According to r2SCAN, Hf2ScLiO6 [R3, #146] has a calculated smallest direct gap of 5.251 eV.
At the LDA level, TiS3 (titanium trisulfide) [P21/m, #11] (under +1.8% shear between [100] and [010]) (remark: doubtful: the gap is so narrow that the bands may be crossed or inverted) shows a calculated smallest direct gap of 0.087 eV. Experiment gives TiS3 (P21/m) an optical gap of 1.07 eV (at an unstated temperature, from the photocurrent's spectrum, on interconnected ribbons).
At the TPSSh level, Si5H10N2Te2 [C2/c, #15] (P = 6 GPa) shows a calculated smallest direct gap of 2.583 eV.
According to MN15, Cd5MgTe6 [P3m1, #156] has a calculated smallest direct gap of 2.538 eV.
According to HSE06, Zn2Mg3S4Se [R3m] has a calculated smallest direct gap of 3.187 eV.
At the r2SCAN level, NiPt2Zr3Ge3 [P3m1, #156] shows a calculated smallest direct gap of 1.494 eV.
At the sX-LDA level, Bi2O3 [P-421c] shows a calculated smallest direct gap of 2.390 eV and a median energy of the optical transitions of 6.456 eV. As measured, it has a band gap of 2.58 eV (β, tetragonal).
According to HSE06+D3, C6H4BClF3NO2 [C2/c, #15] has a calculated smallest direct gap of 5.122 eV and a hole mass (harmonic mean over directions) of 6.782 m_e.
According to LDA, C3H3BrN2S3 [P21/m] has a calculated smallest direct gap of 1.738 eV.
According to HSE06, TiZnCu2S4 [Pmn21, #31] has a calculated smallest direct gap of 2.030 eV and a hole mass (harmonic mean over directions) of 0.810 m_e.
At the r2SCAN level, α-vanadium pentoxide (under +0.75% shear between [010] and [001]) shows a calculated smallest direct gap of 2.320 eV. In experiments on unstrained V2O5 (Pmmn), the smallest direct gap is 2.3 eV (powder, diffuse reflectance).
According to GLLB-SC, Cu6SnMoS8 [F-43m] has a calculated smallest direct gap of 1.707 eV.
According to HSE06+D3, SeOF2 (seleninyl fluoride) [Pca21, #29] has a calculated smallest direct gap of 5.625 eV.
According to GLLB-SC, AsO2 [C2/c] has a calculated smallest direct gap of 3.528 eV.
According to CAM-B3LYP, C2H6Mg [P21/c] has a calculated smallest direct gap of 8.029 eV.
According to HSE06, titanite-type CaGe2O5 [C2/c, #15] has a calculated smallest direct gap of 4.661 eV.
According to r2SCAN, LiBSe2 [I-42d, #122] (uniaxial [001] strain of -1.5%, laterally clamped) has a calculated smallest direct gap of 2.314 eV.
According to HSE06, Li2Ge4O9 [Pca21] has a calculated smallest direct gap of 4.914 eV.
According to evGW0@r²SCAN, AgCN [R3m] (+1% biaxial strain in the (11-20) plane, other dimensions held) has a calculated smallest direct gap of 6.688 eV.
According to HSE06, GaTlF6 [R-3, #148] has a calculated smallest direct gap of 4.958 eV.
According to HSE06+D3, Cd2Al2Se3Te2 [P-3m1] has a calculated smallest direct gap of 1.883 eV.
According to mBJ, BaAl4O7 [C2/c] (+2.4% uniaxial strain along [001]) has a calculated smallest direct gap of 6.129 eV.
At the DD-r²SCANH level, C4H9PO4S [Pc, #7] shows a calculated smallest direct gap of 7.641 eV.
At the evGW0@PBEsol level, ZrS2 (zirconium disulfide) [Fd-3m, #227] shows a calculated smallest direct gap of 1.495 eV.
According to LDA, C8H6N2O2S4 [P-1, #2] (P = 2 GPa) has a calculated smallest direct gap of 0.976 eV.
According to HSE06, Al2Zn3S5Se [R3, #146] has a calculated smallest direct gap of 3.445 eV.
According to r²SCAN+SOC, LuNaTe2 [P63/mmc, #194] has a calculated smallest direct gap of 2.191 eV.
At the TASK level, TiZr2S4Se2 [P3m1, #156] (+3% uniaxial deformation along [11-20]) shows a calculated smallest direct gap of 0.349 eV.
According to SOGGA11-X, stannite Cu2CdSiTe4 [I-42m] (-3% biaxial strain in the (100) plane) has a calculated smallest direct gap of 2.852 eV.
At the DD-RSH-CAM level, Ba3GeO5 [P-43m, #215] shows a calculated smallest direct gap of 5.186 eV.
According to HISS, PtN2 (platinum pernitride) [Pa-3, #205] (-0.8% (001) biaxial strain) has a calculated smallest direct gap of 3.652 eV.
According to HSE06, PbAgOBr [P4/nmm, #129] (P = 1 GPa) has a calculated smallest direct gap of 1.221 eV.